Computed values

crystal & space group & system & observed & theory & remark & result \\
\hline
ZrV4Ru5 & P4/mmm & (110) surface, 6.3 Å film & - & optB88-vdW & - & density of states N(E) averaged over approximately E_F ± 0.2 eV 1.003 states/eV per atom \\
Ag8Sn3 & #12 & - & - & HSE06 & - & density of states N(E) averaged over approximately E_F ± 0.4 eV 0.265 states/eV per atom \\
Fe4Ni5 & - & (100) film, about 11 Å thick ({110} on the underlying cubic axes) & - & HISS & - & maximum local spin moment 3.431 μ_B \\
2H-MoSSe & #186 & - & MoSSe (P3m1): optical gap 1.78 eV (film, 1 layer, 0 K, photoluminescence of the neutral exciton) & LDA & - & calculated energy band gap 0.73 eV \\
Ba8RhAu2Cu & #10 & - & - & PBEsol & - & density of states N(E) averaged over approximately E_F ± 0.4 eV 0.728 states/eV per atom \\
HfTiNiSi2 (100) surface & #119 & 9.5 Å thick & - & r2SCAN & - & work function φ 4.09 eV \\
Fe8Co2Si (001) surface & #12 & 11.9 Å thick & - & r2SCAN & - & average nearest-neighbor distance 2.418 Å; separation of the film's two opposite outermost atomic planes 11.53 Å; shortest interatomic contact 2.371 Å \\
C3Se2Cl4 & #11 & - & - & r2SCAN+D3(BJ) & - & lattice parameter a 5.364 Å; unit cell dimension b 8.590 Å; lattice parameter c 8.386 Å \\
AgSnF6 & #2 & - & - & LDA & - & density of states N(E) averaged over approximately E_F ± 0.4 eV 0.520 states/eV per atom \\
Ca2ScCu9 (100) surface & #12 & 8.2 Å thick & - & r2SCAN+D3(BJ)-ATM & - & density of states N(E) averaged over approximately E_F ± 0.2 eV 0.474 states/eV per atom \\
LaCoH6 & #166 & barium dopant on a lanthanum site, site fraction 1/4 & - & PBEsol & - & total spin moment m_s of the cell 1 μ_B; maximum local spin moment 0.238 μ_B \\
Ga3BN2P2 & P3m1 & neutral N vacancy (next to 4 Ga), 32-atom cell & - & r2SCAN & - & density of states N(E) averaged over approximately E_F ± 0.4 eV 0.101 states/eV per atom \\
Sr2CoO2Cl2 & I4/mmm & - & a = 4.063, c = 15.125 Å (powder X-ray diffraction) & r2SCAN & - & lattice parameter a 4.036 Å; lattice parameter c 15.26 Å \\
Ag3SO4F & #215 & - & - & r2SCAN & - & lattice parameter a 4.995 Å \\
V & Im-3m & (111) surface, 16.2 Å film & V (bcc, Im-3m): mean surface energy 2.5 J/m² & PBEsol & - & surface energy γ 3.00 J/m^2 \\
PdIn2 & #140 & - & - & r2SCAN+SOC & - & density of states N(E) averaged over approximately E_F ± 0.4 eV 0.399 states/eV per atom \\
ScIn2AlN4 & Amm2 & - & - & HSE06 & - & calculated largest energy gap near the Fermi level 2.378 eV; calculated electronic gap between occupied and empty levels 2.378 eV \\
MgYPd4Sn2 & #166 & - & - & optPBE-vdW & doubtful: it includes the strain energy of another functional's geometry & formation energy -0.73 eV/atom \\
Hf4CoAg & P4/mmm & (110) surface, 6.7 Å film & - & mBEEF & - & magnetization M 0.29 μ_B/atom \\
Ba3In2WO9 & #164 & neutral barium vacancy (site 2 of 2), periodic cell with 45 atoms & - & r2SCAN+rVV10 & - & total spin moment m_s of the cell 2 μ_B; maximum local spin moment 0.393 μ_B \\
MgTlF3 fluoroperovskite & - & neutral copper interstitial, periodic cell with 40 atoms & - & WC & - & calculated largest energy gap near the Fermi level 1.198 eV; calculated electronic gap between occupied and empty levels 0.000 eV \\
Mg2Sc2Pd5Pt7 & #121 & - & - & LDA & - & density of states N(E) averaged over approximately E_F ± 0.4 eV 0.806 states/eV per atom \\
TiTa2Nb3C3 & #146 & - & - & r2SCAN & - & density of states N(E) averaged over approximately E_F ± 0.4 eV 0.509 states/eV per atom \\
Ti4RuNi3 & P4/mmm & Co substituting for Ru, 1 in 4 & - & SOGGA & - & density of states N(E) averaged over approximately E_F ± 0.4 eV 1.235 states/eV per atom \\